Simulation summary

At the DFT (r2SCAN) level, MgIn3N4 (P-43m) shows a cell volume per atom of 15 A^3/atom.

At the DFT (r2SCAN) level, GaAl2C (P-3m1) shows a density of 3.91 g/cc, a decomposition energy (negative if stable) of 96 meV/atom, an atomisation energy per atom of 4.44 eV atom⁻¹ and a DOS(EF) of 0.11 per eV per atom.

According to HSE06, on the structure from r²SCAN+U, of the electrons alone, at long wavelengths, beta-FeB4O7 has a Δn of 0.038 and an index of refraction of 1.777.

At the Boltzmann equation in r²SCAN+U level, BaNiO2 (Cmcm) (temperature: 300) shows an average lattice thermal conductivity at 300 K (r2SCAN+U) of 5.83 W m-1 K-1, a lowest directional κL at 300 K (r2SCAN+U, phonon BTE) of 2.67 W m-1 K-1, a ratio of κph along the most conductive direction to that along the least conductive (300 K, Boltzmann equation, r²SCAN+U) of 4.53, a mean fractional linewidth ⟨Γ/ω⟩ at T = 300 K from the r2SCAN+U phonon Boltzmann equation of 2.03 % and a relative contribution of phonon coherences to the lattice thermal conductivity at 300 K (BTE, r2SCAN+U) of 3.76 %.

According to r²SCAN+rVV10, NaSn2N2 (R-3m) has a ΔHf of -0.1 eV atom⁻¹.

According to r²SCAN+rVV10, ordered In0.5Ga0.5N (I-42d) has a calculated band gap Eg of 0.8 eV. As measured, In0.5Ga0.5N (alloy, wurtzite, P63mc) has a band gap of 1.75 eV (film, 295 K, optical absorption).

At the DFT (r2SCAN) level, ZnAl4 (I4/m) shows a ΔHf of 0.0 eV atom⁻¹.

At the hybrid DFT (HSE06) level, Ba7Ru2O12 (P21212) shows a calculated band gap Eg of 2.8 eV.